Simulation summary

Q: What does HSE06 give for the Fe3 La1 Ta2 (101) surface [No. 123] (11.6-Å-thick slab)?
A: The computed band-gap energy is 0.00 eV.

Q: What does r²SCAN+D3(BJ) give for an atomically thin sheet of S5 Se5 Sn4 Ta1 [No. 8] (1L)?
A: The E_form is -0.53 eV per atom.

Q: What does HSE06 give for NaCrSe2 [R3m]?
A: The net magnetic moment μ is 0.75 μ_B/atom.
Experimentally, NaCrSe2 (R-3m) has a saturation moment per atom of 0.75 μB (single crystal, in a saturating field, 2 K, SQUID magnetometry).

Q: What does PET-OMat-S (machine-learned potential) give for EuMg2SiGe [Cmcm]?
A: The mean atomic volume is 22.2 Å^3/atom.

Task: estimate the HSE06 result for the Ca2 Mo1 O5 (100) surface [No. 5] (8.6-Å-thick slab).
Answer: computed minimum vertical band gap 4.343 eV

Q: What does PBEsol give for a (101) film of Fe3Pt2Pd (about 10 Å thick ({301} on the underlying tetragonal axes), with Ag for the outermost Pt)?
A: The near-Fermi-level density of states (DOS, window half-width ≈ 0.2 eV) is 0.784 states/eV per atom, the spin polarisation near the Fermi level is -56.28 % and the maximum atom-resolved spin moment is 3.054 μB.

Task: estimate the r²SCAN result for Ru1 Sb1 [No. 62].
Answer: near-Fermi-level density of states (DOS, window half-width ≈ 0.4 eV) 0.814 states/eV per atom

Task: estimate the vdW-DF2 result for the (001) surface of PtSTe [P21/m] (13.4 Å film).
Answer: electron work function 4.63 eV

Q: What does HSE06 give for As on the Ga site (As_Ga) in rhombohedral LaGaO3 [No. 167] (1 of 6 replaced)?
A: The unit-cell parameter a is 5.583 Å, the cell parameter along the c axis is 13.44 Å, the mean dopant-site bond length (CN = 6) is 2.087 Å and the ΔV_atom/V_atom is 2.779 %.

Q: What does HSE06+D3 give for InSiS3 [P-31m]?
A: The computed minimum vertical band gap is 2.999 eV.

Task: estimate the PBEsol+U result for Ti on the La site (Ti_La) in hexagonal La2O3 (1 of 18 replaced) (remark: doubtful: the run may have ended in a false, metastable or unconverged electronic or spin state).
Answer: maximum atom-resolved spin moment 0.715 μB

Task: estimate the r²SCAN+SOC result for the Ga3 Pd1 Rh2 Sc3 (10-10) surface [No. 189] (12.4-Å-thick slab) (remark: doubtful: it includes the strain energy of another functional's geometry).
Answer: surface energy per unit area 1.80 J/m²

Q: What does r²SCAN+SOC give for Te substituting for I in La5Sn3I [P63/mcm] (1 in 4) (remark: doubtful: it includes the strain energy of another functional's geometry)?
A: The substitution energy is -0.53 eV.

Task: estimate the HSE06 result for As on the Sb site (As_Sb) (site 1 of 3) in Ga7 P4 Sb3 [No. 8] (1 of 9 replaced) (remark: doubtful: it includes the strain energy of another functional's geometry).
Answer: substitution energy -0.77 eV

Task: estimate the LDA result for Te on the Sb site (Te_Sb) in ordered GaP0.75Sb0.25 [No. 38] (1 of 4 replaced) (remark: doubtful: it includes the strain energy of another functional's geometry).
Answer: substitution energy 0.23 eV

Q: What does HSE06 give for ordered Cu4Si0.5Ge0.5 [No. 83]?
A: The computed band-gap energy is 0.00 eV.

Task: estimate the PBEsol result for the (100) surface of BeHgZnS3 [Imm2] (7.4 Å film).
Answer: ionization potential (IP) 5.50 eV

Task: estimate the r²SCAN+SOC result for NbW3 [Fm-3m].
Answer: E_form -0.05 eV per atom

Task: estimate the HSE06 result for the In2 O8 Sn1 Te1 (010) surface [No. 65] (10.5-Å-thick slab).
Answer: computed band-gap energy 2.77 eV

Q: What does r²SCAN give for a thin (010)-oriented layer of Fe2 Si4 Zr3 (around 8 Å in thickness, indices relative to the ordered structure's axes, outermost Fe exchanged for Cu)?
A: The electron work function is 4.43 eV.

Q: What does r²SCAN give for the (11-20) surface of CoCu2 [P-6m2] (7.4 Å film)?
A: The net magnetic moment μ is 0.61 μ_B/atom.

Task: estimate the N12 result for In4Ga3As4Sb3 [R3m].
Answer: E_form -0.12 eV per atom

Q: What does HSE06 give for a neutral Ti-site vacancy (V_Ti) in a sheet of Se6 Ti2 Zr1 (27-atom supercell) (remark: doubtful)?
A: The EA is 4.98 eV.

Task: estimate the PBEsol result for the (101) surface of alpha-cristobalite GeO2 [P41212] (8.2 Å film).
Answer: ionization potential (IP) 8.51 eV